DFT results

| Crystal | Symmetry | Case | Theory | Calculated band gap [eV] | lab value |
|---|---|---|---|---|---|
| rutile tin dioxide | P42/mnm | (001)-oriented surface, film thickness 8.0 Å | HSE06@PBE | 2.16 | bulk SnO2 (P42/mnm): band gap 3.6 eV (300 K, optical) |